First-principles data

HSE06+BSE run on MgZnS2 (space group R3m, #160) finished: refractive index at 589 nm with excitons = 2.402
r2SCAN run on CaCdF4 (space group P4/mmm, #123) finished: transverse speed of sound in a polycrystal = 2.877 km/s, elastic Debye temperature = 404.9 K
sX-LDA run on Cd3SSeTe (space group Imm2, #44) finished: calculated smallest direct gap = 1.011 eV
MACE-MPA-0 (machine-learned potential) run on BeO (space group F-43m) finished: volume = 7.0 Å³ per atom [measured: BeO (P63mc): volume 6.90 Å³/atom (diffraction)]
PET-OMAD-S (machine-learned potential) run on Pt2Ge2TeS (space group P21), at 10 GPa finished: volume = 17.5 Å³ per atom
HSE06 run on LiTaSe3 (space group R3c, #161) (remark: doubtful: the cells may differ in a second way, such as a distortion that only some of them made, so their differences needn't come from the stated change) finished: calculated smallest direct gap = 1.448 eV
optPBE-vdW run on LiBGeO4 (space group I-4, #82) finished: calculated band gap = 4.49 eV
rVV10 run on BiSAt (space group P2_1/m, #11), +3% uniaxial strain along [100] finished: lowest optical phonon at the zone centre (negative if imaginary) = 35.47 cm⁻¹
r2SCAN run on ZrAgGa (space group I4mm, #107) finished: volume = 18.1 Å³ per atom
r2SCAN run on IrNiGeSi (space group Pmn2_1, #31) finished: volume = 13.9 Å³ per atom
HSE06 run on nickel(II) stannate (space group R-3, #148), -2.25% uniaxial strain along [11-20] finished: volume = 11.0 Å³ per atom
r2SCAN+rVV10 run on CdZn3Se3Te (space group P3m1, #156) finished: energy of formation = -0.67 eV per atom
PBEsol run on HfPtCuSi2 (space group I-4m2, #119) finished: elastic constant C33 = 311.5 GPa, elastic constant C44 = 81.20 GPa, Poisson's ratio (Hill average) = 0.334, longitudinal speed of sound in a polycrystal = 5.000 km/s, transverse speed of sound in a polycrystal = 2.498 km/s, elastic Debye temperature = 340.1 K
r2SCAN run on CdHg2Zn2S5 (space group Imm2) finished: lowest optical phonon at the zone centre (negative if imaginary) = 12.09 cm⁻¹, mean lattice thermal conductivity at 300 K = 1.143 W/(m K), mean lattice thermal conductivity at 300 K with a single isotope of each element = 1.164 W/(m K)
r2SCAN+D3(BJ) run on VSn2S3Se3 (space group R3), -1.2% biaxial strain in the (0001) plane finished: lowest optical phonon at the zone centre (negative if imaginary) = 55.63 cm⁻¹
rev-vdW-DF2 run on Ta3NbRh4In2 (space group Amm2, #38), -0.8% biaxial strain in the (010) plane finished: calculated band gap = 0.00 eV
LDA run on SnPbSi2O8 (space group Cmm2, #35) finished: calculated band gap = 0.76 eV
PBEsol run on ilmenite-type LiNbO3 (space group R-3) finished: volume = 11.0 Å³ per atom [measured: volume 11.26 Å³/atom (diffraction)]
rVV10 run on AsSeBr (space group P21/m) finished: calculated band gap = 0.92 eV
PBEsol run on CsRbKAt3 (space group C2/m) finished: bulk modulus = 10 GPa
HSE03 run on In4PAsSb2 (space group Pmm2, #25), +1% biaxial strain in the (001) plane finished: calculated band gap = 0.17 eV
PBEsol run on Ir2FeNi (space group I-4m2, #119) (remark: without LO-TO splitting) finished: top optical phonon = 239 cm⁻¹
PBEsol run on tantalum(IV) selenide (space group P6_3/mmc, #194) finished: resistivity times mean free path, ρλ (along c) = 40.74 10⁻¹⁶ Ω m²
PBEsol run on LaPt (space group Cmcm, #63) finished: volume = 24.3 Å³ per atom
r2SCAN+D3(BJ) run on SnInAsSe (space group P3m1, #156) finished: lattice constant a = 4.058 Å, lattice constant c = 8.194 Å, density = 5.505 g/cm³, mean distance to the nearest neighbour = 2.643 Å
rVV10 run on Al4Se3S3 (space group Cm) finished: bulk modulus = 41 GPa
PET-OMAD-S (machine-learned potential) run on BaSrMo2O8 (space group Pm, #6), -0.8% biaxial strain in the (100) plane (remark: without LO-TO splitting) finished: top optical phonon = 902 cm⁻¹ [measured: unstrained BaSrMo2O8 (alloy, I41/a): highest zone-centre phonon 892 cm⁻¹ (FT-Raman)]
r2SCAN run on 2H-AuAlO2 (space group P63/mmc) finished: density = 9.549 g/cm³, mean distance to the nearest neighbour = 1.969 Å, lattice constant a = 2.899 Å, lattice constant c = 12.23 Å, mean distance from Au to its 2 nearest neighbours = 2.115 Å
HSE06 run on TaNbCo3Ag (space group R3m, #160), on the lattice of TaNbCo3Cu (remark: without LO-TO splitting) finished: top optical phonon = 468 cm⁻¹
HSE06+BSE run on w-boron nitride (space group P6_3mc, #186), +2.4% uniaxial strain along [1-100], other dimensions held finished: binding energy of the lowest direct exciton = 0.404 eV, refractive index at 589 nm with excitons = 2.201 [measured: unstrained BN (cubic (zincblende), F-43m): refractive index 2.117 (at 589 nm, 300 K); unstrained BN (hBN, P63/mmc): exciton binding energy 149 meV (single crystal, optical absorption and cathodoluminescence)]
PBEsol run on ScRuGa (space group Cmcm) finished: energy of formation = -0.56 eV per atom
r2SCAN run on Ti4Cr (space group I4/m, #87) (remark: without LO-TO splitting) finished: top optical phonon = 275 cm⁻¹